First-principles data

Formula; Symmetry; expt.; Method; Cell volume per atom [Å³/atom]
ordered Zr0.5Ti0.5O2; P2_1, No. 4; -; MACE-MPA-0 (machine-learned potential); 11.1
Ni4Pd2Fe; C2/m, No. 12; -; DFT-PBEsol; 11.8
Cu3Ti-type SnCu3; -; volume 14.05 Å³/atom (diffraction); PET-OMAD-S (machine-learned potential); 13.8
zinc-blende AlSb; -; volume 28.86 Å³/atom (diffraction); PET-OMat-S (machine-learned potential); 30.2